AgCrSe2 (R3m, no. 160) by SevenNet-l3i5 (machine-learned potential) => atomic volume 21.6 Å^3/atom [measured: volume = 20.74 Å³/atom (300 K, diffraction)]
Mg2O3Zn (C2/m, no. 12) by rigid-ion Morse (force field) => atomic volume 9.4 Å^3/atom
S2Sb4Se3Te (Cm, no. 8) by PBE+D3(BJ) => atomic volume 26.2 Å^3/atom
C2STeTl4 (R3m, no. 160) by PET-MAD-S 1.6 (machine-learned potential) => atomic volume 25.1 Å^3/atom
BaO8PbS2 (Pmc21, no. 26) by MACE-MPA-0 (machine-learned potential) => atomic volume 14.9 Å^3/atom
WSiGe (Pmmn) by DFT-r2SCAN => atomic volume 14.2 Å^3/atom
15R-SZn (R3m, no. 160) by PET-OMat-S+D3(BJ) (machine-learned potential) => atomic volume 19.5 Å^3/atom [measured: volume = 19.85 Å³/atom (15-layer polytype, diffraction)]
orthorhombic N2SiZn by MACE-MPA-0 (machine-learned potential) => atomic volume 10.6 Å^3/atom
NbS4Ta (P2/m, no. 10) by optB88-vdW => atomic volume 19.7 Å^3/atom
AlAs2In3P2 (Pm, no. 6) by rev-vdW-DF2 => atomic volume 26.4 Å^3/atom
wurtzite ZnO (P63mc) by PET-OMat-S+D3(BJ) (machine-learned potential) => atomic volume 12.1 Å^3/atom [measured: volume = 11.90 Å³/atom (298 K, diffraction)]
Cl2CsRb (P4/mmm, no. 123) by CHGNet 0.3.0 (machine-learned potential) => atomic volume 41.0 Å^3/atom
AsAuK5P (P63mc, no. 186) by PET-OMAD-S (machine-learned potential) => atomic volume 32.6 Å^3/atom
LiErO2 (I41/amd) by rigid-ion Morse (force field) (remark: doubtful: it relaxed to a cell whose proportions differ from the given one's by over 8%) => atomic volume 11.7 Å^3/atom [measured: volume = 12.53 Å³/atom (diffraction)]
In4S2SeTe (Cm, no. 8) by r2SCAN+D3(BJ) => atomic volume 29.9 Å^3/atom
Au2Ge2Te5 (P-3m1, no. 164) by DFT-PBE => atomic volume 26.2 Å^3/atom
As2In3N (P3m1, no. 156) by PET-OMat-S (machine-learned potential) => atomic volume 24.8 Å^3/atom
AgAu2Mg3Y3 (Amm2, no. 38) by DFT-r2SCAN => atomic volume 22.7 Å^3/atom
Al3CuTi (P3m1, no. 156) by EAM (force field) => atomic volume 17.6 Å^3/atom
Al2As2In3P3 (Cm, no. 8) by DFT-PBE => atomic volume 25.1 Å^3/atom
AlSc3 (P63/mmc, no. 194) by DFT-PBEsol => atomic volume 20.9 Å^3/atom
MoSTe (Cm, no. 8) by rVV10 => atomic volume 22.8 Å^3/atom
In3AlP3Sb (Amm2) by PET-MAD-S 1.6 (machine-learned potential) => atomic volume 26.5 Å^3/atom
Cd3S2Se2Zn (Fmm2, no. 42) by PET-OMat-S (machine-learned potential) => atomic volume 26.3 Å^3/atom